PET-OMAD-S (machine-learned potential) run on ordered Ta0.5Nb0.5S1.5Se0.5 (space group P3m1), neutral point defect Va_Ta, pure-element reservoirs, 24-atom supercell (remark: doubtful: it includes the strain energy of another functional's geometry) finished: formation energy = 4.48 eV
r2SCAN run on PtS4Sn (space group P2/m), 2D sheet, N = 2 layers finished: calculated band gap = 1.44 eV
LDA run on CuPt-type In0.5Al0.5P(11-20) surface, slab thickness = 8.0 Å finished: ionization energy = 5.64 eV
PBEsol run on Cs3RbH4 (space group Pm-3m) finished: static dielectric constant = 11.2
r2SCAN run on HfSiTa(010) surface (space group Ima2), slab thickness = 12.6 Å (remark: doubtful: it includes the strain energy of another functional's geometry) finished: surface energy = 3.20 J/m²
PBEsol run on NiPdSe2Te2 (space group P2/m) finished: lattice constant a = 4.974 Å, lattice constant b = 3.711 Å, lattice constant c = 6.648 Å
r2SCAN+D3(BJ)-ATM run on wurtzite InN (space group P63mc), Ge substituting for N, 1 in 18 (remark: doubtful) finished: net spin moment of the cell = 1.074 μB
HSE06 run on O2Ti-B finished: calculated smallest direct gap = 4.479 eV; vs experimental value: O2Ti (anatase, I41/amd): smallest direct gap 3.5 eV
PBE run on ordered Cs0.5Rb0.5(010) surface (space group P21/m), slab thickness = 8.4 Å finished: work function = 0.67 eV
LDA run on AuCu2Ni (space group P2/m) finished: volume = 12.2 Å³ per atom
LDA run on LaNiSi (space group I41md), neutral point defect Ni_i, 30-atom supercell finished: density of states within about 0.4 eV of the Fermi level = 0.686 states/eV per atom
r2SCAN run on ordered Sn0.5Ge0.5(11-20) surface (space group R-3m), 4.3 Å thick hydrogen-passivated film finished: electron affinity = 3.33 eV
PET-OMAD-S (machine-learned potential) run on Mg6SiSn2 (space group Immm) finished: formation energy = -0.19 eV per atom
LDA run on AlB5N6 (space group P31m) (remark: doubtful: it includes the strain energy of another functional's geometry) finished: formation energy = -1.71 eV per atom
PET-OMat-S (machine-learned potential) run on ordered Mg0.2Cd0.2Zn0.6S(11-20) surface (space group R3m), slab thickness = 5.8 Å finished: surface energy = 0.41 J/m²
r2SCAN run on hexagonal FH4N(10-10) surface, slab thickness = 7.5 Å finished: ionization energy = 7.07 eV
MACE-MPA-0+D3(BJ) (machine-learned potential) run on ordered SnS1.25Se0.75 (space group Cm), neutral point defect Va_S (site 1 of 4), pure-element reservoirs, 24-atom supercell finished: formation energy = 1.83 eV
LDA run on rock-salt HfC (space group Fm-3m), (001) surface, 11.4 Å film finished: mean distance to the nearest neighbour = 2.246 Å, distance between the film's outermost nuclei = 9.155 Å, shortest distance between two atoms = 2.194 Å
HSE06@PBE run on I2Pb(001) surface (space group P42/mnm), slab thickness = 9.5 Å finished: calculated band gap = 2.76 eV; vs experimental value: bulk I2Pb (hexagonal, P-3m1): band gap 2.57 eV
PET-OMat-S (machine-learned potential) run on ordered Ga0.25Sc0.75N (space group Pm) finished: volume = 13.1 Å³ per atom
SevenNet-l3i5 (machine-learned potential) run on AlNO4 (space group I-4) finished: volume = 11.5 Å³ per atom
SCAN run on ordered PbS0.5Se0.5(110) surface (space group P4/mmm), slab thickness = 12.0 Å finished: calculated smallest direct gap = 1.168 eV; vs experimental value: bulk PbS0.5Se0.5 (alloy, Fm-3m): band gap 0.33 eV (300 K)
SCAN run on zinc-blende MgO finished: volume = 11.7 Å³ per atom; vs experimental value: MgO (Fm-3m): volume 9.35 Å³/atom (300 K, diffraction)
LDA run on ordered MoS1.5Se0.5 (space group P21/m), 2D sheet, N = 2 layers finished: ionization energy = 5.26 eV